Calculated properties

Crystal	Space group	System	Functional	Result	experiment
trigonal MgZn3O4	P3m1, trigonal	-	GLLB-SC	mh* (harmonic average over directions) 0.762 m_0	-
hexagonal Be	P63/mmc, hexagonal	-	r2SCAN	volume per atom 8.0 Å3/atom	volume = 8.11 Å³/atom (diffraction)
monoclinic Sc4HfGeSi2O14	Cm, monoclinic	-	MACE-MPA-0 (machine-learned potential)	Voigt–Reuss–Hill shear modulus 46.91 GPa; Hill-averaged Young's modulus 125.1 GPa; Hill-averaged Poisson ratio 0.334; speed of sound (longitudinal, polycrystalline) 6.707 km/s; transverse sound velocity vt of the polycrystalline aggregate 3.350 km/s; Debye temperature from elastic constants 477.9 K	-
trigonal Al2GaP2As	P3m1, trigonal	+3% biaxial strain in (10-10), no Poisson relaxation	PBE	mean nearest-neighbor separation 2.440 Å; minimum distance from Ga to its nearest neighbors 2.450 Å; longest Ga bond length in the first coordination shell 2.498 Å	-
hexagonal Co4GeTi	P-6m2, hexagonal	-	PBE	density of states within about 0.2 eV of the Fermi energy 1.050 states/eV per atom; DOS spin polarization near EF -16.12 %; maximum local spin moment 0.445 Bohr magnetons	-
monoclinic FeCo3Ni	Cm, monoclinic	(001) in-plane biaxial strain of -1.5%	PBEsol	density of states within about 0.2 eV of the Fermi energy 1.026 states/eV per atom; DOS spin polarization near EF -62.27 %; maximum local spin moment 2.451 Bohr magnetons; average of the two in-plane principal stresses (tension taken as positive) -5.661 GPa	-
Ga2SeS	P-6m2	-2.4% biaxial strain in the (0001) plane	r²SCAN+rVV10	(0001) out-of-plane strain 1.464 %	-
monoclinic Li4Co3OF8	Cm, monoclinic	(100) in-plane biaxial strain of -2%	r2SCAN	maximum local spin moment 2.617 Bohr magnetons; strain energy per atom 4.654 meV per atom; average of the two in-plane principal stresses (tension taken as positive) -4.067 GPa	-
tetragonal Pb5S2SeTe2	I4mm, tetragonal	-	PBEsol	calculated band gap 0.62 eV	-
PtCo2NiSi8	C2/m	-	r2SCAN	⟨d⟩ from the Pt site to its 8 NNs 2.465 Å	-
tetragonal HfVO4	P-4m2, tetragonal	-	LAK	maximum local spin moment 1.096 Bohr magnetons	-
Au4PbSnP4	Amm2	-	PBEsol	calculated band gap 0.00 eV	-